First-principles data

Experiment gives unstrained Sn4SSe3 (alloy, Pnma) a band gap of 0.99 eV (77 K).
Q: What does LC-ωPBE+SOC give for Sn4SSe3 [R-3m] (-3.6% uniaxial strain along [1-100]) (remark: doubtful: the cells may be in different spin or electronic states, so their differences needn't come from the stated change)?
A: The calculated E$_g$ (direct) is 0.426 eV, the ΔE vs. the undeformed cell is 12.11 meV per atom and the stress along the uniaxial loading direction (positive for tension) is -2.410 GPa.